Q: What does PET-OMat-S (machine-learned potential) give for SrTiO₃ (Imma, No. 74)?
A: The cell volume per atom is 12.2 Å3/atom.
As measured, SrTiO3 (Pm-3m) has a volume of 11.85 Å³/atom (diffraction).